When Hf2NiAl3 (R-3m) is calculated with r²SCAN, the average volume per atom is 16.1 Å³ per atom.
When Mg16ZrSn8Ge7P32 (I-4) is calculated with r2SCANh, the average volume per atom is 23.6 Å³ per atom.
We ran revTPSS on Y5Ge4 (Pnma) and found that its average volume per atom is 23.7 Å³ per atom. Experimentally, it has a volume of 24.04 Å³/atom (298 K, diffraction).
We ran r²SCAN on Ba2MnO4 (I4/mmm) and found that its average volume per atom is 14.6 Å³ per atom.
When ordered Ca3Fe2Hf0.25Zr1.75SiO12 (P-1) is calculated with r2SCAN+U, the average volume per atom is 12.6 Å³ per atom.
We ran r2SCANh on BiInTe (Pnma) and found that its average volume per atom is 36.1 Å³ per atom.
We ran r²SCAN on Li2Zn2W2O9 (P21/c) (spin-unpolarized) and found that its average volume per atom is 10.6 Å³ per atom.
We ran r²SCAN on Lu2Ir5B4 (Fmmm) and found that its average volume per atom is 13.5 Å³ per atom.
We ran r²SCAN on ZrNb2B4 (Immm) and found that its average volume per atom is 10.9 Å³ per atom.
We ran r²SCAN on Hf5MoSi4 (P4/m) and found that its average volume per atom is 17.2 Å³ per atom.
We ran r²SCAN on Fe3Ni13 (P-6m2) and found that its average volume per atom is 10.7 Å³ per atom.
When Ca4Bi3 (I-43d) is calculated with r2SCAN+rVV10, the average volume per atom is 31.5 Å³ per atom.
We ran r²SCAN on Y3Ni2Ge3 (Cmcm) and found that its average volume per atom is 19.0 Å³ per atom.
We ran r2SCAN+rVV10 on PtTl (P63/mmc) and found that its average volume per atom is 21.4 Å³ per atom.
When alpha-AlF3 is calculated with r2SCAN+rVV10, the average volume per atom is 10.4 Å³ per atom. Experimentally, it has a volume of 10.90 Å³/atom (diffraction).
When SmInS3 (Pnma) is calculated with r2SCAN+rVV10, the average volume per atom is 20.9 Å³ per atom.
We ran r²SCAN on Ta2NiAs (P21/m) and found that its average volume per atom is 15.1 Å³ per atom.
When ordered Ta0.875Nb0.125 (I4/mmm) is calculated with r²SCAN, the average volume per atom is 18.1 Å³ per atom.
When Zr5Se8 (Cm) is calculated with r2SCAN+rVV10, the average volume per atom is 23.6 Å³ per atom.
When Hf8Ge(CN2)15N2 (P1) is calculated with r2SCANh, the average volume per atom is 16.3 Å³ per atom.
We ran r²SCAN on Sr2GeO4 (I4/mmm) and found that its average volume per atom is 13.0 Å³ per atom.
When Nb3Ni (Fm-3m) is calculated with r2SCAN+rVV10, the average volume per atom is 16.0 Å³ per atom.
We ran HSE06+D3 on ottemannite Sn2S3 (Pnma) and found that its average volume per atom is 22.3 Å³ per atom. When it is measured, the volume is 23.28 Å³/atom (diffraction).
We ran r²SCAN on PtPb (P63/mmc) and found that its average volume per atom is 22.4 Å³ per atom. When it is measured, the volume is 21.49 Å³/atom (diffraction).
When CaTiTeO6 (P312) is calculated with r2SCANh, the average volume per atom is 12.7 Å³ per atom.
When trirutile CrTa2O6 (P42/mnm) is calculated with r²SCAN, the average volume per atom is 11.2 Å³ per atom. As measured, it has a volume of 11.64 Å³/atom (diffraction).
We ran HSE06 on AgMn16Cr7O32 (P-1) and found that its average volume per atom is 10.9 Å³ per atom.
We ran r²SCAN on WN2 (Fd-3m) and found that its average volume per atom is 25.6 Å³ per atom. Measurements on WN2 (R-3m) find a volume of 13.18 Å³/atom (diffraction).
When pyrochlore Yb2V2O7 is calculated with r²SCAN, the average volume per atom is 11.1 Å³ per atom.
We ran r2SCAN+rVV10 on ordered Sr0.25Ca0.75SnO3 (Pm) and found that its average volume per atom is 12.5 Å³ per atom.
We ran r2SCAN+rVV10 on La4Ir2I3 (P-3m1) and found that its average volume per atom is 33.1 Å³ per atom.
We ran r²SCAN on FeCo2Ge3 (Pmma) and found that its average volume per atom is 13.9 Å³ per atom.